Simulation summary

In the lab, unstrained HfN (Fm-3m) shows a band gap of 0 eV (a metal, no gap). rocksalt HfN [Fm-3m, #225] (under biaxial strain of -3% in the (001) plane) was studied in PBE, where its calculated band gap equals 0.00 eV. rhombohedral Sc$_2$BiAlO$_6$ [R3, #146] (+1% uniaxial deformation along [0001]) was studied in SevenNet-0 (machine-learned potential), where its volume equals 12.2 Å³/atom. orthorhombic ordered In$_{0.75}$Ga$_{0.25}$ [Cmmm, #65] was studied in PBEsol, where its density of states within about 0.2 eV of the Fermi level equals 0.436 states/eV per atom. Within PBEsol, orthorhombic Nb$_2$ZrMoO$_8$ [Pmm2, #25] (+1.5% uniaxial deformation along [010]) (remark: doubtful: the cells may be in different spin or electronic states, so their differences needn't come from the stated change) is found to have a density of states within about 0.4 eV of the Fermi level of 0.583 states/eV per atom, a spin polarisation near the Fermi level of -12.05 %, a largest spin moment on one atom of 1.549 μB and an energy relative to the unstrained cell of -19.72 meV/atom. In the lab, unstrained BaTiO3 (P4mm) shows a volume of 12.85 Å³/atom (diffraction). tetragonal BaTiO$_3$ (under biaxial strain of -0.75% in the (100) plane) was studied in PBEsol, where its volume equals 12.5 Å³/atom. As measured, unstrained ZnS (6H, P63mc) has a band gap of 3.84 eV. 6H-ZnS [P63mc] (-3% biaxial strain in the (0001) plane) was studied in PBE+D3(BJ)+U, where its calculated band gap equals 2.39 eV. rhombohedral LiBiO$_3$ [R-3c, #167] was studied in PBE (remark: doubtful: it includes the strain energy of another functional's geometry), where its formation energy equals -1.10 eV/atom. tetragonal TaAs [I4$_1$md, #109] was studied in SevenNet-0+D3(BJ) (machine-learned potential), where its lowest optical phonon at the zone centre (negative if imaginary) equals 83.79 cm⁻¹. monoclinic La$_2$LuScO$_6$ [Pm, #6] was studied in PBEsol (remark: doubtful), where its hole mass (harmonic mean over directions) equals 2.109 m_e. In the lab, RbCl (Fm-3m) shows an electron mass of 1.03 m_e (polaron mass, cyclotron resonance). Within LDA, B1 RbCl is found to have an electron effective mass of 0.38 m_e. Co3Ni2Ag [P-3m1] was studied in PW91, where its magnetic moment equals 1.04 μB/atom. Within PET-OMat-S (machine-learned potential), Hf2CN [C2/m] (-2% uniaxial strain along [100]) is found to have a volume of 12.0 Å³/atom.